Within HSE06, the (110) InZnPtZr surface [No. 216] (slab thickness = 6.9 Å) is found to have a theoretical energy band gap of 0.00 eV.
Within HSE06, a substitutional Zr impurity at the Hf site in HfAsP [No. 129] (site fraction 1/8) is found to have a N(E) within ~0.4 eV of E$_F$ of 0.264 states/eV per atom.
As measured, undoped Sn2CsBr5 (I4/mcm) has an optical gap of 3.3 eV (powder, diffuse reflectance). Within r2SCAN0, a neutral Sn vacancy defect in Sn$_2$CsBr$_5$ [No. 69] (32-atom host supercell) (remark: doubtful) is found to have a theoretical largest spacing between adjacent energy levels near the Fermi level of 2.623 eV.
Within r2SCAN, a substitutional As impurity at the Te site (next to 4 Hg) in ordered Hg$_{0.75}$Zn$_{0.25}$Se$_{0.5}$Te$_{0.5}$ [No. 6] (site fraction 1/8) is found to have a lattice parameter a of 7.598 Å, a unit-cell parameter b of 4.361 Å, a lattice constant c of 7.725 Å, an average distance from the impurity site to the 4 nearest atoms of 2.544 Å and a change in average atomic volume of -1.653 %.
the (110) In$_2$IrBa surface [No. 63] (slab thickness = 4.1 Å) was studied in r2SCAN+D3(BJ)-ATM, where its N(E) within ~0.2 eV of E$_F$ equals 0.456 states/eV per atom.
the (11-20) ZnCaAsH surface [No. 166] (slab thickness = 8.2 Å) was studied in r2SCAN, where its electron affinity (EA) equals 2.67 eV.
Within PBEsol, Bi substituting for Ca in CaTi2O4 [Cmcm] (1 in 6) is found to have a ΔE$_{sub}$ of 6.42 eV.
A sheet of Bi$_2$ZnF$_{12}$ [No. 2] (2 layers thick) was studied in HISS+SOC, where its ionization potential (IP) equals 12.99 eV.
Within mBEEF, a neutral Cd vacancy defect (next to 4 S) in Cd$_6$S$_4$SeTe [No. 146] (relative to the pure elements, supercell of 24 atoms) (remark: doubtful: it includes the strain energy of another functional's geometry) is found to have a formation enthalpy of 4.20 eV.
Within PBEsol, CuPt$_2$Co$_2$ [No. 44] is found to have a N(E) within ~0.2 eV of E$_F$ of 1.038 states/eV per atom, a spin polarization near E$_F$ of -60.24 %, a G$_{VRH}$ of 71.80 GPa, a Young's modulus E in the Hill approximation of 195.6 GPa, a maximum local spin moment of 1.810 μB and a Poisson's ratio ν$_H$ in the Hill approximation of 0.362.
The (11-20) surface of Cr2WMoN4 [P-6m2] (4.2 Å film) was studied in HSEsol (remark: doubtful: it includes the strain energy of another functional's geometry), where its specific surface energy equals 3.20 J m⁻².
A substitutional Ru impurity at the Ti site in gamma-AlTi [No. 123] (12.5% Ru substitution) was studied in r2SCAN-L, where its N(E) within ~0.4 eV of E$_F$ equals 0.840 states/eV per atom.